GaBP$_{2}$ in P3m1, (0001) plane strained biaxially by -0.5% / DFT-LDA / calculated direct band gap 1.088 eV
NiSb3 in Im-3, -0.5% biaxial strain in the (110) plane / DFT (PBE) / calculated density 7.144 g cm⁻³ / ⟨d$_{NN}$⟩ 2.583 Å / shortest center-to-vertex distance in the Ni coordination polyhedron 2.580 Å / longest Ni–X distance (X = first-shell neighbor) 2.592 Å / perpendicular strain ε$_{⊥}$ along the (110) normal 0.444 %
Hg4Sb in R-3m, at 4.5 GPa / DFT (PBE) / density of states N(E) averaged over approximately E$_{F}$ ± 0.2 eV 0.361 states/eV per atom
PbHgSTe in R3m / hybrid DFT (HSE06) / calculated electronic band gap 0.32 eV
InSe, freestanding sheet, biaxial strain ε$_{∥}$ = +1% / DFT (PBE) / E$_{vac}$ − E$_{CBM}$ 4.61 eV
MoTe$_{2}$, freestanding sheet / DFT (PBEsol) / E$_{vac}$ − E$_{CBM}$ 3.71 eV
V$_{2}$CoNiSi$_{8}$ in R3m, (0001) plane strained biaxially by -1% / DFT (PBE) / perpendicular strain ε$_{⊥}$ along the (0001) normal 0.546 %
MgGeO3 in C2/m, +1.5% biaxial strain in the (001) plane / HSE06@PBE / calculated electronic band gap 4.32 eV [expt.: unstrained MgGeO3 (Pbca): optical gap = 5.68 eV (polycrystal, 295 K, diffuse reflectance)]
Al$_{2}$O$_{2}$Se in I4/mmm / DFT-LDA / V/N 12.0 Å^3/atom
Sr$_{2}$NbPbO$_{6}$ in P4/mmm / DFT (PBE) / V/N 15.2 Å^3/atom
beta-Si$_{3}$N$_{4}$, (0001) plane strained biaxially by -2% / HSE06@PBE / calculated electronic band gap 5.40 eV [expt.: unstrained Si3N4 (amorphous): band gap = 5.0 eV (298 K)]
Ba$_{2}$FeTaO$_{6}$ in P4/mmm / DFT (PBE) (remark: not the ground state) / density of states N(E) averaged over approximately E$_{F}$ ± 0.2 eV 0.238 states/eV per atom / DOS spin polarization near E$_{F}$ -55.97 % / largest on-site spin moment 3.542 μB